trigonal GdIn3O6 (space group No. 164) was studied in DFT-r2SCAN, where its ΔE_f equals -2.25 eV/atom.

tetragonal KTlMnCl6 (space group No. 82) was studied in r2SCAN+U, where its ΔE_f equals -1.38 eV/atom.

orthorhombic caesium silver bismuth bromide (space group No. 63) was studied in HSEsol, where its net magnetic moment μ equals 0.00 μB/atom.

Within r2SCAN linear response, orthorhombic Li2MnN2 (space group No. 72) is found to have an energy width of the spin-wave dispersion from a linear-response (LR) calculation of 526 meV, a Weiss temperature from linear-response exchange parameters of -2089 K and a magnon velocity from linear response of 200.1 km s⁻¹.

Within r2SCAN+rVV10, Bi2ScGaO6 (space group Cm) is found to have a net magnetic moment μ of 0.00 μB/atom.

orthorhombic KTcO(PO4) (space group No. 33) was studied in DFT-r2SCAN (remark: the magnetic order is undecided), where its largest site-resolved magnetic moment equals 1.51 μB, its J_s equals 0.00 T and its energy of the lowest non-ferromagnetic order relative to the ferromagnetic state equals -144 meV per magnetic atom.

rhombohedral ferrous perrhenate (space group No. 148) was studied in r2SCAN+U (remark: the magnetic order is undecided), where its largest site-resolved magnetic moment equals 3.45 μB, its J_s equals 0.00 T and its energy of the lowest non-ferromagnetic order relative to the ferromagnetic state equals -1 meV per magnetic atom.

monoclinic PN3S2Cl4 (space group No. 11) was studied in r2SCAN+D4, where its density ρ equals 2.20 g/cm3 and its decomposition energy (negative if stable) equals 271 meV atom⁻¹.

Within DFT-r2SCAN, orthorhombic Ca2MnGe2 (space group No. 63) is found to have a density ρ of 4.10 g/cm3, a decomposition energy (negative if stable) of 16 meV atom⁻¹, an E_coh of 3.69 eV/atom and a density of states at the Fermi level of 0.26 per eV per atom.

Within r2SCANh, monoclinic LaMgBeH7 (space group No. 8) is found to have a theoretical min. direct gap of 4.28 eV and a density ρ of 2.96 g/cm3.

P4N4Br8 (space group I-4) was studied in r2SCAN+rVV10, where its ΔE_f equals -0.39 eV/atom.

Mg4NiS5 (space group R-3m) was studied in r2SCAN+rVV10, where its largest site-resolved magnetic moment equals 1.48 μB, its J_s equals 0.14 T and its energy of the lowest non-ferromagnetic order relative to the ferromagnetic state equals 0.0 meV per magnetic atom.

monoclinic Li2CoSnS4 (space group No. 7) was studied in DFT-r2SCAN, where its cell volume per atom equals 21.2 Å3/atom. When it is measured, the volume is 21.15 Å³/atom (296 K, diffraction).

orthorhombic Hf3Rh3Sb2As (space group No. 44) was studied in DFT-r2SCAN, where its density ρ equals 10.82 g/cm3, its decomposition energy (negative if stable) equals 16 meV atom⁻¹ and its E_coh equals 5.86 eV/atom.

Within r2SCAN+U, CdMn2O3 (space group Immm) is found to have a cell volume per atom of 11.7 Å3/atom.

orthorhombic ThPtIn (space group No. 62) was studied in DFT-r2SCAN, where its cell volume per atom equals 23.5 Å3/atom.

Within DFT-r2SCAN, Fe5O8 (space group C2/m) is found to have a cell volume per atom of 11.2 Å3/atom.

Within r2SCAN+rVV10, PdSeS (space group Cc) is found to have a ΔE_f of -0.30 eV/atom.

La2GdAs2 (space group R-3m) was studied in DFT-r2SCAN, where its cell volume per atom equals 31.8 Å3/atom.

Within r2SCAN+rVV10, orthorhombic Cs4AsI (space group No. 31) is found to have a ΔE_f of -0.89 eV/atom.

Li8Be3Ge4O15 (space group Cmc21) was studied in r2SCANh, where its cell volume per atom equals 8.0 Å3/atom.

tetragonal K2BeSnTe4 (space group No. 121) (without spin polarization) was studied in DFT-r2SCAN, where its density ρ equals 4.54 g/cm3.

C11b molybdenum digermanide was studied in DFT-r2SCAN, where its B_0 equals 177 GPa.

NaFeSiF7 (space group Imma) (element: Na) was studied in DFT-r2SCAN, where its average binding energy of the Na atoms equals 3.71 eV/atom, its average potential vs. Na metal for complete Na removal equals 3.71 V, its relative volume increase over the lattice with all sodium extracted equals 17.9 %, its ΔE vs. competing phases (all Na extracted) equals 65 meV atom⁻¹ and its average voltage for full Na extraction equals 3.71 V.